* AgSe in F-43m: PBEsol cell volume per atom 24.9 Å3/atom
* nickel monosilicide in P6_3/mmc, started as wurtzite: PET-OMat-S (machine-learned potential) cell volume per atom 15.3 Å3/atom; vs measured: NiSi (Pnma): volume = 12.09 Å³/atom (diffraction)
* chromium(III) telluride in R-3: SevenNet-l3i5 (machine-learned potential) cell volume per atom 25.3 Å3/atom; vs measured: Cr2Te3 (P-31c): volume = 24.27 Å³/atom (diffraction)
* B27 iron monoboride, +2% biaxial strain in the (001) plane: PBE cell volume per atom 8.2 Å3/atom; vs measured: unstrained FeB (Pnma): volume = 8.23 Å³/atom (300 K, diffraction)
* ordered Ge0.2Si0.8C in R3m: LDA cell volume per atom 10.3 Å3/atom
* Rh2O3(II)-type aluminum oxide: PBE cell volume per atom 8.6 Å3/atom; vs measured: Al2O3 (R-3c): volume = 8.47 Å³/atom (diffraction)
* ordered Hf0.75Ti0.25O2 in P4/mmm: MACE-MPA-0 (machine-learned potential) cell volume per atom 10.5 Å3/atom
* ordered Ga0.75Al0.25N in Pm: PBEsol cell volume per atom 11.2 Å3/atom
* CoCuSn2 in P-6m2: PET-OMat-S (machine-learned potential) cell volume per atom 18.2 Å3/atom
* PbSrTi2O6 in P4mm: PBE cell volume per atom 12.6 Å3/atom
* Sn9Ge3O16 in C222: r2SCAN cell volume per atom 15.2 Å3/atom
* BaSrZr2O6 in Amm2, -1% biaxial strain in the (001) plane: SevenNet-0 (machine-learned potential) cell volume per atom 14.9 Å3/atom
* ordered NbAs0.5P0.5 in Imm2, -0.5% uniaxial strain along [100]: PBE cell volume per atom 16.8 Å3/atom
* rock-salt tin monoselenide in Fm-3m, +1.5% biaxial strain in the (001) plane: rev-vdW-DF2 cell volume per atom 28.1 Å3/atom; vs measured: unstrained SnSe (Fm-3m): volume = 27.27 Å³/atom (diffraction)
* SrZrPd4Al4 in P4mm: PBE cell volume per atom 18.8 Å3/atom
* Ge2Ga2S5 in P-3m1: LDA cell volume per atom 18.2 Å3/atom
* Li2ZnOSe in P4/mmm: PBE cell volume per atom 12.9 Å3/atom
* YScO3 in R-3c: PBEsol cell volume per atom 12.3 Å3/atom
* CaTiO2Se in Pmm2: SevenNet-0 (machine-learned potential) (remark: doubtful: it relaxed to a cell whose proportions differ from the given one's by over 8%) cell volume per atom 17.0 Å3/atom
* InGaAlP3 in P3m1: GFN1-xTB (tight binding) cell volume per atom 23.2 Å3/atom
* CoNi2Si6 in Immm: PBE cell volume per atom 13.2 Å3/atom
* Ba2ZnMoO6 in Fm-3m: PBE cell volume per atom 13.8 Å3/atom
* Ta2NbC3 in P-3m1: PBEsol cell volume per atom 11.0 Å3/atom
* HfTa3NbC5 in Imm2, +1.5% biaxial strain in the (001) plane: PET-OMat-S (machine-learned potential) cell volume per atom 11.7 Å3/atom